Simulation summary

| Crystal | Symmetry | Method | Result | expt. |
|---|---|---|---|---|
| CaPPt₃ (101) | #129 | r2SCAN | surface energy 1.27 J/m² | - |
| lead zirconium oxide (PbZrO₃) | #38 | r²SCAN+rVV10 | volume 14.5 Å³ per atom | volume 14.36 Å³/atom (diffraction) |